| Formula | Space group | Functional | Average volume per atom [Å³ per atom] | observed |
|---|---|---|---|---|
| Cd<sub>3</sub>SSe<sub>2</sub> | Cmc2<sub>1</sub>, no. 36 | Stillinger-Weber (force field) | 27 | - |
| Bi3SbS2TeSe3 | Cm | r2SCAN+D3(BJ) | 29 | - |
| NbW | Cmme | PBEsol | 16 | - |
| ZnMg<sub>3</sub>O<sub>4</sub> | R-3m, no. 166 | PET-OMAD-S (machine-learned potential) | 9 | - |
| Sn<sub>2</sub>Ca<sub>2</sub>SiGeO<sub>10</sub> | C2, no. 5 | SevenNet-0 (machine-learned potential) | 13 | - |
| AlIn<sub>2</sub>ScN<sub>4</sub> | Cmmm, no. 65 | PET-OMat-S (machine-learned potential) | 12 | - |
| Ga<sub>2</sub>Al<sub>6</sub>PAs<sub>7</sub> | Cm, no. 8 | r2SCAN | 23 | - |
| Hf<sub>3</sub>GeSi<sub>4</sub>O<sub>16</sub> | P1, no. 1 | r2SCAN | 17 | - |
| Al<sub>4</sub>CdZnO<sub>8</sub> | F-43m, no. 216 | PBEsol | 10 | - |
| SnGeTe<sub>2</sub> | Cm, no. 8 | PBEsol | 29 | - |
| Ti<sub>2</sub>PbBaO<sub>6</sub> | I4mm, no. 107 | PBEsol | 13 | - |
| B1 CdTe | - | PET-OMat-S (machine-learned potential) | 29 | CdTe (F-43m): volume = 34.01 Å³/atom (diffraction) |
| NiCoSi<sub>4</sub> | R-3m, no. 166 | MACE-MPA-0 (machine-learned potential) | 13 | - |
| SrBaK<sub>5</sub>Sb<sub>3</sub> | I-4m2, no. 119 | PBEsol | 42 | - |
| MgSiN<sub>2</sub> | P3m1, no. 156 | SCAN | 11 | - |
| LaPO4 | I41/amd | SevenNet-0 (machine-learned potential) | 14 | LaPO4 (P21/c): volume = 12.79 Å³/atom (diffraction) |
| NbYO<sub>4</sub> | P2<sub>1</sub>, no. 4 | PBEsol | 12 | NbYO4 (C2/c): volume = 12.36 Å³/atom (diffraction) |
| VTiO<sub>4</sub> | Cmmm, no. 65 | PET-OMat-S (machine-learned potential) | 11 | - |
| W2S3Se | Cm | PET-OMat-S+D3(BJ) (machine-learned potential) | 18 | - |
| Zn<sub>4</sub>KAsO<sub>3</sub> | P-6m2, no. 187 | PBE | 17 | - |
| SnLi<sub>4</sub>O<sub>4</sub> | P-1, no. 2 | MACE-MPA-0 (machine-learned potential) | 12 | - |
| Zr<sub>3</sub>Si<sub>3</sub>N<sub>8</sub> | R3, no. 146 | PET-OMAD-S (machine-learned potential) | 12 | - |
| InGa2AsSb2 | P3m1 | SevenNet-0 (machine-learned potential) | 30 | - |
| wurtzite InP | P63mc | GFN1-xTB (tight binding) | 27 | InP (F-43m): volume = 25.03 Å³/atom (diffraction) |